DFT results

Al$_5$W [P6$_3$22] by DFT-PBEsol → calculated band-gap energy 0.00 eV
niningerite (magnesium sulfide), +3% uniaxial strain along [001] by HSE06@PBE → calculated band-gap energy 3.70 eV
NiAs-type CuSn [P6$_3$/mmc] by vdW-DF2 → calculated band-gap energy 0.00 eV
rock-salt magnesium selenide by GW (G₀W₀@PBE) → calculated band-gap energy 2.91 eV [measured: MgSe (zincblende, F-43m): band gap = 4.0 eV]
Mg$_2$Si (magnesium silicide) [Fm-3m], +2% uniaxial strain along [111] by HSEsol → calculated band-gap energy 0.46 eV [measured: unstrained Mg2Si (Fm-3m): band gap = 0.78 eV (optical indirect gap)]
NiAs-type lanthanum monoiodide by DFT-HSE06 → calculated band-gap energy 0.00 eV
rock-salt sodium fluoride [Fm-3m], -1% uniaxial strain along [110] by GW (G₀W₀@PBEsol) → calculated band-gap energy 10.66 eV [measured: unstrained NaF (Fm-3m): band gap = 11.5 eV]
L12 Rh$_3$Sc by r2SCAN+rVV10 → calculated band-gap energy 0.00 eV
zinc-blende gallium arsenide by DFT-PBEsol → calculated band-gap energy 0.43 eV [measured: band gap = 1.42 eV (300 K, bulk)]
Cs$_3$Bi (cesium bismuthide) [Fm-3m] by GW (G₀W₀@LDA) → calculated band-gap energy 0.90 eV [measured: band gap = 0.55 eV (β)]
B1 calcium sulfide by DFT-PBE → calculated band-gap energy 2.41 eV [measured: band gap = 4.41 eV]
LiZnP [F-43m] by DFT (LDA) → calculated band-gap energy 1.09 eV [measured: band gap = 2.04 eV (direct)]
Al$_3$CuNi [P3m1], on the lattice of PtNiAl3 by RPBE → calculated band-gap energy 0.00 eV
AlGa$_2$N$_3$ [I-4m2] by DFT (LDA) → calculated band-gap energy 2.58 eV [measured: AlGa2N3 (alloy, P63mc): band gap = 4.09 eV (film, photoluminescence peak)]
antifluorite sodium telluride, -3% uniaxial strain along [001], other dimensions held by DFT-r2SCAN → calculated band-gap energy 2.74 eV
Na3As-type lithium phosphide, +0.5% biaxial strain in the (11-20) plane by GW (G₀W₀@PBE) → calculated band-gap energy 1.45 eV